First-principles data

| compound | space group | case | theory | remark | result | experiment |
|---|---|---|---|---|---|---|
| tetragonal zircon BiVO4 | I41/amd | - | DD-r2SCANH | - | calculated band gap Eg 4.2 eV | - |
| intermetallic V2Ni3 | Cmcm, orthorhombic | - | WC | - | density of states within about 0.2 eV of the Fermi energy 1.133 states/eV per atom; near-EF spin polarization -7.30 %; maximum spin magnetic moment on a single atom 0.395 μB | - |
| CoMg2As2O8 | P-1, triclinic | - | MN12-SX | - | calculated band gap Eg 3.5 eV | - |
| intermetallic NaCa2Ga4 | Immm, orthorhombic | -0.75% (100) biaxial strain | r2SCAN | - | cell volume per atom 24 Å³ per atom | - |
| intermetallic Co4NiAl5 | P4/mmm, tetragonal | - | PBEsol | - | lowest optical phonon frequency at Γ (imaginary shown as negative) 107.4 cm⁻¹ | - |
| Fe3N (iron nitride) | P-6m2, hexagonal | - | PBEsol | - | heat of formation -0.1 eV atom⁻¹ | - |
| ScHf2Fe9 | R-3m | - | vdW-DF2 | - | density of states within about 0.4 eV of the Fermi energy 1.156 states/eV per atom; near-EF spin polarization -12.40 %; maximum spin magnetic moment on a single atom 1.636 μB | - |
| YNiS3 (yttrium nickel sulfide) | Pnma, orthorhombic | -3% (001) biaxial strain | PBEsol+DMFT | - | largest persistent d-electron local moment in the paramagnet 0.163 μB; maximum instantaneous local moment of a d shell 1.099 μB; quasiparticle mass renormalization 1.239 | - |
| alpha-Al2SrO4 | - | -0.5% (100) biaxial strain | PBEsol | - | calculated direct gap Eg,dir 4.277 eV | unstrained Al2SrO4 (P21): optical gap 6.5 eV (onset of fundamental absorption in VUV spectra) |
| BaCaTiSe4 (barium calcium titanium selenide) | P21/m, monoclinic | - | SevenNet-0 (machine-learned potential) | - | lowest optical phonon frequency at Γ (imaginary shown as negative) -38.44 cm⁻¹ | - |
| Ba2Ag4CuGe3 (barium silver copper germanide) | P-4m2, tetragonal | +0.5% (001) biaxial strain | r2SCAN | doubtful | density of states within about 0.2 eV of the Fermi energy 0.400 states/eV per atom | - |
| In6N4PAs | P3m1, trigonal | - | PBEsol | - | lowest optical phonon frequency at Γ (imaginary shown as negative) 29.77 cm⁻¹ | - |
| CCl2F3I | Cmce, orthorhombic | [001] axis strained uniaxially by -2.4% | rVV10 | - | cell volume per atom 21 Å³ per atom | - |
| SiSb4Se7 | P-3m1, trigonal | - | HSE06 | - | calculated direct gap Eg,dir 0.376 eV | - |
| HgZn2S2Te | I-4m2, tetragonal | at 1.5 gigapascals | HSE06 | - | calculated direct gap Eg,dir 1.400 eV; hole conductivity effective mass (directional harmonic mean) 0.261 mₑ | - |
| Ge2MnSe4 | C2/m, monoclinic | FM configuration | PBEsol | - | magnetization M 0.5 μB/atom | - |
| Pb4CdS3Se2 | I4mm | - | revTPSS | - | hole conductivity effective mass (directional harmonic mean) 0.237 mₑ | - |
| C5H4N2Se2 | P21/m, monoclinic | +2% (010) biaxial strain | HSE06+D3(BJ) | - | cell volume per atom 12 Å³ per atom | - |
| C6Cl2N2S4 | P21/c, monoclinic | - | rVV10 | doubtful | hole conductivity effective mass (directional harmonic mean) 3.579 mₑ | - |
| SrPbMgH6 (strontium lead magnesium hydride) | P3m1, trigonal | - | r2SCAN | - | effective mass of electrons 0.36 mₑ | - |
| FeIn2S4 (iron indium sulfide) | I-4, tetragonal | -1.5% biaxial strain parallel to (110), zero out-of-plane strain | PBEsol+DMFT | - | calculated band gap Eg 0.8 eV | unstrained FeIn2S4 (alloy, Fd-3m): band gap 1.45 eV (80 K, optical transmission) |
| C2H14F4O5TeZr | P-1 | - | rVV10 | - | lowest optical phonon frequency at Γ (imaginary shown as negative) 27.53 cm⁻¹ | - |
| intermetallic HfTaIr6 | Fm-3m, cubic | - | PBEsol | - | cell volume per atom 15 Å³ per atom | - |
| Cs2KYBr6 (cesium potassium yttrium bromide) | Fm-3m, cubic | +3.6% (001) biaxial strain | GW (G0W0 from HSE06) | - | calculated band gap Eg 6.9 eV | - |
| NbPd2Au | R-3m | on the lattice of VPd2Au | rev-vdW-DF2 | - | density of states within about 0.2 eV of the Fermi energy 0.696 states/eV per atom; average vF 5.568 10⁵ m/s | - |
| intermetallic Zr2VAl3 | R-3m, rhombohedral | FM ordering | PBEsol | - | ΘD (elastic) 522.6 K | - |
| ScIn3S6 (scandium indium sulfide) | R-3, rhombohedral | - | vdW-DF-cx | - | effective mass of electrons 0.15 mₑ | - |
| Mn2CoGe (manganese cobalt germanide) | F-43m, cubic | - | rSCAN | - | magnetization M 2.2 μB/atom | saturation moment per atom 0.7475 μB (polycrystal, 5 K, SQUID) |
| PdCu6Ge | P-6m2 | - | SevenNet-l3i5 (machine-learned potential) | without LO-TO splitting | highest optical phonon frequency at Γ 241 cm⁻¹ | - |
| Cd4SSeTe2 | I-42m | - | vdW-DF3-opt2 | - | effective mass of electrons 0.04 mₑ | - |
| AlGa3BAs5 | R3m, rhombohedral | at the lattice parameters of Ga3AlBP5 | PET-OMat-S (machine-learned potential) | - | G_VRH 35.49 GPa; polycrystalline Young's modulus (Hill) 96.87 GPa; elastic constant C11 173.7 GPa; elastic constant C12 88.14 GPa; elastic constant C13 82.47 GPa; elastic constant C33 226.2 GPa | - |
| Pb2GeHgTe4 | Cmmm, orthorhombic | - | PBEsol | - | heat of formation -0.2 eV atom⁻¹ | - |